Simulation summary

chalcopyrite In<sub>0.5</sub>Ga<sub>0.5</sub>Sb / PET-OMAD-S (machine-learned potential) / bulk modulus B<sub>0</sub>: 45 GPa
zinc-blende tin carbide (F-43m), gallium on the tin site (GaSn), 1-in-16 replacement / r²SCAN (remark: doubtful) / ⟨d<sub>NN</sub>⟩ (dopant site, 4-fold coordination): 2.080 Å
Al1 Th2, (101)-oriented film, around 11 Å in thickness / GGA-PBEsol / lattice parameter along the a axis: 7.600 Å / b lattice parameter: 9.451 Å / nearest-neighbor distance averaged over all atoms: 3.029 Å / out-of-plane distance between the outermost atoms: 9.533 Å
FeSb2 (Pnnm), (010) surface, 9.6 Å film / GGA-PBE (remark: doubtful) / density of states within about 0.2 eV of the Fermi energy: 0.789 states/eV per atom
trigonal C1 Ge1 Sn2 (P3m1), (11-20) face, film thickness 3.9 Å / GGA-PBEsol / ionization potential (IP): 4.2 eV
diberyllium boride (Be<sub>2</sub>B), (111)-oriented film, about 11 Å thick, with scandium in place of the outermost beryllium / GGA-PBE / density of states within about 0.2 eV of the Fermi energy: 0.384 states/eV per atom
rhombohedral ordered Hg<sub>0.5</sub>Zn<sub>0.5</sub>S (R3m), (11-20) face, film thickness 5.9 Å / HSE06@PBE / calculated VBM–CBM gap: 2.5 eV
orthorhombic Ge2 Si2 V1 W1 (Amm2), neutral vanadium on the tungsten site, relative to the pure elements, supercell of 36 atoms / PET-MAD-S 1.6 (machine-learned potential) / E<sub>form</sub>: -0.3 eV
orthorhombic Ge2 Si2 Ti1 Zr1 (F222) / WC+SOC / density of states within about 0.4 eV of the Fermi energy: 0.373 states/eV per atom
xenotime yttrium orthophosphate, (110) face, film thickness 12.2 Å / LDA / ionization potential (IP): 7.6 eV
tetragonal ordered Na<sub>2</sub>S<sub>0.5</sub>Se<sub>0.5</sub> (P4/mmm), (101) face, film thickness 3.8 Å / AM05 / electron affinity (EA): 1.0 eV
TiO2 (P3121) / GGA-PBEsol / calculated largest spacing between adjacent energy levels near the Fermi level: 3.308 eV / calculated occupied-unoccupied gap: 3.308 eV [observed: TiO2 (anatase, I41/amd): band gap = 3.2 eV]